ordered Sc₀.₅Al₀.₅N in #25 / LDA (remark: doubtful: it includes the strain energy of another functional's geometry) / formation energy: -1.84 eV per atom
wolframite-type ScTaO4 in P2/c / PBEsol / formation energy: -3.29 eV per atom
AuPt₂ in #15 / PET-OMat-S (machine-learned potential) / formation energy: 0.06 eV per atom
monoclinic molybdenum ditelluride / rev-vdW-DF2 / formation energy: -0.24 eV per atom [observed: formation enthalpy -84 kJ/mol, or -0.2902 eV/atom (powder, 298.15 K, quoted from O'Hare and Hope)]
Pb₃SnIn₄ in #121 / rev-vdW-DF2 (remark: doubtful: it includes the strain energy of another functional's geometry) / formation energy: 0.11 eV per atom
PbSnSi₄C₅Ge in #8 / PBE+D3(BJ) (remark: doubtful: it includes the strain energy of another functional's geometry) / formation energy: 0.39 eV per atom
CoPdNi in P-3m1 / PET-OMat-S (machine-learned potential) / formation energy: 0.09 eV per atom
ordered In₀.₅Ga₀.₃Al₀.₂Sb in #6 / PET-OMAD-S (machine-learned potential) / formation energy: -0.09 eV per atom
CaIrO3 in Cmcm / PBEsol (remark: doubtful: it includes the strain energy of another functional's geometry) / formation energy: -1.78 eV per atom
ReMoS₄ in #6 / r2SCAN+D3(BJ) / formation energy: -0.73 eV per atom
MoTe₄Br in #2, 2D form, 1L / r²SCAN (remark: doubtful: it includes the strain energy of another functional's geometry) / formation energy: -0.30 eV per atom
SnMnH₃ in #63 / PBE+D3(BJ) / formation energy: 0.17 eV per atom
ZrSeTe in P3m1, sheet, 1 layer / vdW-DF-C09 / formation energy: -1.05 eV per atom
AlGa₂Li₃S₅O in #8 / WC / formation energy: -1.25 eV per atom
AlGaSbBi in #24 / PET-OMat-S+D3(BJ) (machine-learned potential) / formation energy: 0.04 eV per atom
ZnCdIn4Se8 in C2 / PET-MAD-S 1.6+D3(BJ) (machine-learned potential) / formation energy: -0.73 eV per atom